PtNi4 (I4/m) (-4.5% uniaxial strain along [110], other dimensions held) was studied in DFT-HSE06, where its calculated E_g equals 0.00 eV.

Within rVV10, rhombohedral graphite (C) (R-3m) is found to have an atomic volume of 8.9 Å³/atom. In the lab, C (R-3m) shows a volume of 8.74 Å³/atom (diffraction).

Ta2RuN (P-6m2) was studied in DFT-HSE06, where its atomic volume equals 13.4 Å³/atom.

Within PBE0, NaGaAsH (P3m1) is found to have a calculated direct gap E_g,dir of 2.857 eV.

SrIrRhSe6 (P312) was studied in MACE-MPA-0 (machine-learned potential), where its ΔE_f equals -0.55 eV per atom.

Fe3Pt2Pd (P4/mmm) was studied in optPBE-vdW, where its atomic volume equals 14.1 Å³/atom.

Within mBEEF, NaCaLaBr6 (P3) (-2.25% biaxial strain parallel to (11-20)) is found to have a calculated direct gap E_g,dir of 3.442 eV.

ordered Cd0.2Zn0.8Te (I-4m2) was studied in DFT-r2SCAN (remark: without LO-TO splitting), where its ω_max(Γ) equals 195 cm⁻¹.

La2Ag3Al (Cm) was studied in DFT (LDA), where its density of states N(E) averaged over approximately E_F ± 0.2 eV equals 0.786 states/eV per atom.

SrCaMgAsBi (Cmc21) was studied in DFT-r2SCAN (remark: doubtful: two programs disagree under PBEsol), where its hole effective mass (harmonic mean over directions) equals 0.340 m_0.

MnAgZnIn (P4mm) (-2.25% uniaxial strain along [110]) was studied in DFT-r2SCAN, where its density of states N(E) averaged over approximately E_F ± 0.2 eV equals 0.408 states/eV per atom, its average Fermi velocity equals 5.789 10⁵ m/s, its spin polarization near the Fermi level equals -41.17 % and its largest atomic spin magnetic moment equals 3.746 μ_B.

In3AlP2As2 (Amm2) ([001] axis strained uniaxially by +0.5%) was studied in DFT-HSE06, where its calculated direct gap E_g,dir equals 1.270 eV, its strain-induced change in total energy equals 0.129 meV per atom and its stress along the uniaxial loading direction (positive for tension) equals 0.323 GPa.

Within DFT (LDA), AgInSeS (I212121) is found to have an atomic volume of 24.9 Å³/atom.

Within HISS, Ag4OBrI (I4mm) is found to have a calculated direct gap E_g,dir of 3.168 eV.

Within M06-SX, Ni2In3 (P-3m1) ([11-20] axis strained uniaxially by +1.6%) is found to have a density of states N(E) averaged over approximately E_F ± 0.2 eV of 0.241 states/eV per atom.

Within DFT-r2SCAN, Ga4Al2PSb5 (P3m1) (remark: without LO-TO splitting) is found to have an ω_max(Γ) of 360 cm⁻¹.